DFT results

Within DFT-r2SCAN, HfGeSnSiO8 in I-4m2 is found to have an atomic volume of 11.1 Å^3/atom.

A neutral P interstitial (P_{i}) in Pd5InP (palladium indium phosphide) in P4/mmm, No. 123 (28-site supercell, all Δμ = 0 relative to the elemental phases) was studied in DFT-PBE, where its formation energy E_f equals 2.09 eV.

The (11-20) facet of K2PtC2 (potassium platinum carbide) in P-3m1, No. 164 (10.2 Å slab) was studied in MACE-MPA-0 (machine-learned potential), where its E_surf equals 0.33 J m-2.

The (11-20) facet of PbSb2O6-type strontium metaantimonate (10.7 Å slab) was studied in DFT-HSE06, where its calculated minimum vertical band gap equals 3.581 eV.

The (10-10) facet of ZrTiN2 (zirconium titanium nitride) in R-3m, No. 166 (5.4 Å slab) was studied in DFT-PBEsol, where its E_vac − E_F equals 3.36 eV.

Within BLYP, Ru on the Ta site (Ru_{Ta}) in TaNbO5 (tantalum niobium oxide) in Pmc21, No. 26 (1/4 substitution) is found to have a total magnetization of the cell of 1 Bohr magnetons and a maximum local spin moment of 0.557 Bohr magnetons.

Within rigid-ion Morse (force field), alpha-quartz germanium dioxide is found to have an atomic volume of 16.6 Å^3/atom. When it is measured, the volume is 13.53 Å³/atom (diffraction).

Within DFT-PBE, M'-YTaO4 in P2/c (remark: doubtful: it includes the strain energy of another functional's geometry) is found to have a formation enthalpy of -3.27 eV/atom. In experiments on it, the formation enthalpy is -2067 kJ/mol (M' monoclinic, powder, 298 K, oxide melt solution calorimetry with literature oxide enthalpies).

Within rVV10, GST124 (GeSb2Te4) in R3m, No. 160 is found to have an atomic volume of 32.8 Å^3/atom.

Within DFT-PBEsol, insizwaite (platinum dibismuthide) is found to have an electronic DOS in a window of about ±0.4 eV centered on the Fermi energy of 0.374 states/eV per atom.

Within DFT-r2SCAN, a neutral missing Sc atom (v_{Sc}) (site 3 of 3) in Sc5InN6 (scandium indium nitride) in P-3m1, No. 164 (48-atom supercell) (remark: doubtful: the moment doesn't fit the electron count, so bands are partly filled on this k-mesh) is found to have a total magnetization of the cell of 1.805 Bohr magnetons and a maximum local spin moment of 0.186 Bohr magnetons.

Within PBE+D3(BJ), the (010) facet of Ga3P2As in Cm, No. 8 (17.5 Å slab) is found to have a calculated energy gap of 1.01 eV.

Within PET-OMat-S (machine-learned potential), Co substituting for Pd (9-fold site) in YPdAl in P31m (1 in 9) is found to have a ΔE_sub of 1.45 eV.

Within PBE+D3(BJ), a sheet of hafnium ditelluride (HfTe2) in P-3m1, No. 164 (thickness of 5 layers) is found to have an E_vac − E_F of 4.74 eV.

Within DFT-r2SCAN, the (11-20) facet of MgHgZnTe3 (magnesium mercury zinc telluride) in P3m1, No. 156 (4.5 Å slab) is found to have a calculated minimum vertical band gap of 2.415 eV.

A sheet of tin monoxide (SnO) in Pmn21, No. 31 (thickness of 2 layers) was studied in r2SCAN+rVV10, where its ionization energy equals 5.50 eV. Experimentally, SnO (P4/nmm) has an ionisation energy of 4.65 eV (film, p-type, measured in air, photoelectron spectroscopy in air).